Computed values

HSE gives an isolated sheet of Ga$_2$SeS (remark: doubtful) an ionization potential of 6.01 eV. PBE+D3(BJ) predicts that gallium sesquiselenide (R$\bar{3}$m) has a density of 5.909 g/cm³, a mean distance to the nearest neighbour of 2.551 Å, a lattice constant a of 3.730 Å, a lattice constant c of 26.33 Å and a mean distance from the Ga site to its 6 nearest neighbours of 2.636 Å. GGA-PBEsol predicts that Pb$_2$Os$_3$Sm (P6/mmm) (under 3 GPa pressure) has a lattice constant a of 5.616 Å, a lattice constant c of 4.390 Å, a density of 15.72 g/cm³, a mean distance to the nearest neighbour of 2.815 Å and a mean distance from the Sm site to its 18 nearest neighbours of 3.457 Å. GGA-PBEsol predicts that Ti$_4$Ge$_3$C (P$\bar{4}$3m) has a density of 4.335 g/cm³, a mean distance to the nearest neighbour of 2.172 Å, a lattice constant a of 5.445 Å and a mean distance from the Ti site to its first shell of neighbours of 1.966 Å. PET-OMAD-S (machine-learned potential) gives HfSnSiO$_6$ (P2) (-3% [010] uniaxial strain) an energy relative to the unstrained cell of 1.956 meV/atom and a uniaxial stress, positive in tension of -0.971 GPa. CHGNet 0.3.0 (machine-learned potential) predicts that MoNbO$_5$ (Amm2) (under 2 GPa pressure) has a volume of 14.0 Å³ per atom. RPBE predicts that MnAgCs$_2$F$_6$ (Fm$\bar{3}$m) has a density of states within about 0.2 eV of the Fermi level of 0.248 states/eV per atom, a spin polarisation near the Fermi level of 100 % and a largest spin moment on one atom of 3.686 μB. r²SCAN gives V$_2$ZrCo$_2$ (I4/mmm) (remark: doubtful: it includes the strain energy of another functional's geometry) a formation energy of 0.12 eV per atom. r²SCAN predicts that FeZrCa$_2$O$_6$ (Fm$\bar{3}$m) has a density of states within about 0.2 eV of the Fermi level of 0.360 states/eV per atom, a spin polarisation near the Fermi level of -100 % and a largest spin moment on one atom of 1.760 μB. GGA-PBE gives Sn (Imma) a volume of 28.9 Å³ per atom. Experiment gives Sn (I41/amd) a volume of 27.06 Å³/atom (298 K, diffraction). PET-OMat-S (machine-learned potential) gives monoclinic Ge₄SSeTe₂ (C2/m, monoclinic) (remark: without LO-TO splitting) a highest zone-center phonon frequency of 162 cm⁻¹. r²SCAN predicts that TiNbGe2Si2 (C2) has a mean distance from the Nb site to its 10 nearest neighbours of 2.749 Å. MS2 predicts that cubic perovskite potassium cadmium trifluoride has a volume of 17.0 Å³ per atom. Measurements on KCdF3 (Pnma) find a volume of 16.13 Å³/atom (diffraction). GGA-PBE predicts that ZrTiO$_4$ (P2$_1$/m) has a density of 5.060 g/cm³, a mean distance to the nearest neighbour of 1.980 Å, a lattice constant a of 5.353 Å, a lattice constant b of 3.444 Å, a lattice constant c of 7.427 Å and a β of the conventional cell of 103.2 °. When ZrTiO4 (orthorhombic, Pbcn) is measured, the density is 5.15 g/cm³ (theoretical density from unit cell). PET-OMat-S (machine-learned potential) predicts that OsMnCrZr (I$\bar{4}$m2) has a volume of 14.8 Å³ per atom. GGA-PBE gives a sheet of ScSbSe2Te (remark: doubtful) an electron affinity of 4.71 eV. DFT-LDA predicts that AlInSb$_2$ (P$\bar{4}$m2) has a lowest optical phonon at the zone centre (negative if imaginary) of 47.64 cm⁻¹. PET-OMat-S (machine-learned potential) gives Sn$_2$Zn$_3$Pt$_3$ (P$\bar{6}$m2) a volume of 17.3 Å³ per atom. PET-OMat-S+D3(BJ) (machine-learned potential) gives vanadous chloride (C2/m) (biaxial ε$_∥$ = +1.5%, (001) plane) (remark: doubtful: it relaxed to a cell whose proportions differ from the given one's by over 8%) an energy relative to the unstrained cell of 2.457 meV/atom and a mean in-plane stress, positive in tension of 1.322 GPa. GGA-PBE gives Mo3Fe3Ge2 (Pmmm) (-4.5% uniaxial strain along [100]) a longest distance from Mo to its first shell of neighbours of 2.976 Å and a mean transverse strain of 1.920 %. MACE-MPA-0 (machine-learned potential) predicts that Mo$_3$Ni (P2/m) (remark: without LO-TO splitting) has a highest zone-center phonon frequency of 194 cm⁻¹. DFT-LDA gives fcc metallic silver (+3.6% [110] uniaxial strain) (remark: doubtful) an energy relative to the unstrained cell of 5.701 meV/atom. rVV10 predicts that Sn$_4$Ge$_4$Te$_9$S$_3$ (P1) (-1.5% [100] uniaxial strain) has a lattice constant a of 7.654 Å, a lattice constant b of 8.061 Å, a lattice constant c of 10.73 Å, a density of 5.183 g/cm³, a mean distance to the nearest neighbour of 2.575 Å and a shortest distance from S to its first shell of neighbours of 2.279 Å. PW91 gives CuPt-ordered GaInP$_2$ (R3m) a mean electron effective mass of 0.06 electron masses. In experiments on GaInP2 (partially ordered, R3m), the electron mass is 0.08 m_e (film, from linear shift of interface free-electron to acceptor line in GaAs/GaInP2 heterostructure, magneto-photoluminescence). GGA-PBE predicts that magnesium metastannate (I4/mcm) has a volume of 12.2 Å³ per atom. GGA-PBEsol predicts that 4H-carborundum (P6$_3$mc) (biaxial ε$_∥$ = +1.5%, (0001) plane) has a theoretical smallest direct gap of 3.232 eV. In the lab, unstrained SiC (3C, F-43m) shows a smallest direct gap of 6.0 eV (298 K). GGA-PBEsol predicts that β-YPS (C2/m) (remark: doubtful) has a hole mass (harmonic mean over directions) of 2.613 m_e. GGA-PBEsol gives ferrous telluride (P6$_3$/mmc) a density of states within about 0.2 eV of the Fermi level of 1.269 states/eV per atom, a spin polarisation near the Fermi level of -61.49 % and a largest spin moment on one atom of 2.197 μB. Measurements on FeTe (P4/nmm) find an ordered moment of 2.3 μB (for Fe, approximate). MACE-MPA-0 (machine-learned potential) predicts that InLa$_2$ScO$_6$ (R3) has a lowest optical phonon at the zone centre (negative if imaginary) of 104.3 cm⁻¹. GFN1-xTB (tight binding) gives In5PAs4 (I-4m2) a volume of 27.8 Å³ per atom. GFN1-xTB (tight binding) gives Ni$_4$CoSi$_{10}$ (R$\bar{3}$m) (-1% [0001] uniaxial strain) an energy relative to the unstrained cell of 0.304 meV/atom and a uniaxial stress, positive in tension of -0.857 GPa. PET-OMAD-S (machine-learned potential) gives NaSi$_2$N$_3$ (Cmc2$_1$) a volume of 10.6 Å³ per atom. As measured, NaSi2N3 (Cmc21) has a volume of 10.59 Å³/atom (293 K, diffraction).